r2SCAN+rVV10 run on Mg₃Se₂S [Cc, monoclinic] finished: K0 = 54 GPa
DFT (r2SCAN) run on GaIn₄Nb₂ [P4/mbm, tetragonal] finished: enthalpy of formation = -0.19 eV/atom
DFT (r2SCAN) run on ZrTe₂O₆ [P4₁2₁2, tetragonal] finished: density ρ = 5.05 g/cm^3, ΔE vs. competing phases = 47 meV atom⁻¹, atomization energy per atom = 4.95 eV/atom
r2SCANh run on Ti₁₆PdPb₇O₄₀ [Amm2, orthorhombic] finished: calculated E_gap with SO coupling = 2.96 eV, density ρ = 5.55 g/cm^3
hybrid DFT (HSE06) run on rhombohedral sodium niobate [R3c, rhombohedral] finished: calculated Eg (direct) = 4.30 eV; vs experimental value: NaNbO3 (Pbcm): smallest direct gap = 4.45 eV (295 K, spectroscopic ellipsometry)
hybrid DFT (HSE06) run on Al2GeTe2 [P21/m] finished: calculated band gap = 2.03 eV
DFT (r2SCAN) run on Ga₂Sc [Imma, orthorhombic] finished: density ρ = 5.77 g/cm^3, ΔE vs. competing phases = -17 meV atom⁻¹, atomization energy per atom = 3.86 eV/atom, DOS(EF) = 0.51 per eV per atom
DFT (r2SCAN) run on Sn₁₁Pd₁₂TiLa₁₂ [Amm2, orthorhombic] finished: calculated band gap = 0.00 eV
HSEsol run on Pb₃₀CsSe₃₀Br [R3̄, rhombohedral] finished: enthalpy of formation = -0.61 eV/atom
DFT (r2SCAN) run on W₃TiC₄ [R3̄m, rhombohedral] finished: density ρ = 13.07 g/cm^3, ΔE vs. competing phases = 68 meV atom⁻¹, atomization energy per atom = 7.71 eV/atom, DOS(EF) = 0.16 per eV per atom
DFT (r2SCAN) run on TiNb2Mo2Tc2 [I4/mmm] finished: enthalpy of formation = -0.37 eV/atom
DFT (r2SCAN) run on Al₃Li₂KSi₂O₁₀ [C2, monoclinic] finished: atomic volume = 13.4 Å³ per atom
the study of a defect in DD-RSH-CAM (with r2SCAN's lattice and size correction) run on Na₃TeF [Pm3̄m, cubic], Hᵢ defect finished: DD-RSH-CAM acceptor ionisation energy of the defect, measured from the valence band edge = 2.73 eV, DD-RSH-CAM depth of the defect's deepest level from the nearer band edge = 1.58 eV, DD-RSH-CAM donor ionization energy of interstitial hydrogen (level below EC) = 1.58 eV, ΔE_form(H_i, q = +1, EF = E_VBM) from DD-RSH-CAM with a H₂(g) reservoir = 0.10 eV
DFT (r2SCAN) run on dimanganese arsenide [P4̄3m, cubic] finished: calculated band gap = 0.00 eV
HSE06 with spin-orbit coupling run on CsMgBi [P4/nmm] finished: calculated band gap = 0.40 eV
r2SCAN+rVV10 run on AlZn [P6₃/mmc, hexagonal] finished: magnetization M = 0.00 μB per atom
DFT (r2SCAN) run on Nb₉C₈ [P6₃/mcm, hexagonal] finished: atomic volume = 11.9 Å³ per atom
DFT (r2SCAN) run on SrNdAlGeO6 [I-4] (remark: 4f moments left out) finished: magnetization M = 0.00 μB per atom
DFT (r2SCAN) run on NbRb₃O₄ (111) surface [Pnma, orthorhombic] finished: ionization energy = 4.10 eV
hybrid DFT (HSE06) run on Hg₂CaO₂ [C2/c, monoclinic] finished: calculated band gap = 2.22 eV
DFT (r2SCAN) run on ZrSi₂N₄ [P3̄m1, trigonal] finished: enthalpy of formation = -1.20 eV/atom
DFT (r2SCAN) run on Mn5Al8 [C2/m] finished: density ρ = 4.45 g/cm^3, ΔE vs. competing phases = -1 meV atom⁻¹, atomization energy per atom = 3.74 eV/atom, DOS(EF) = 0.30 per eV per atom
DFT (r2SCAN) run on TiZr₂Sr₄O₈Se₂ (001) surface [Pc, monoclinic] finished: surface energy per unit area = 1.00 J/m²
r2SCAN+rVV10 run on NASICON-type NaMo₂P₃O₁₂ finished: density ρ = 3.49 g/cm^3, ΔE vs. competing phases = 2 meV atom⁻¹, atomization energy per atom = 5.52 eV/atom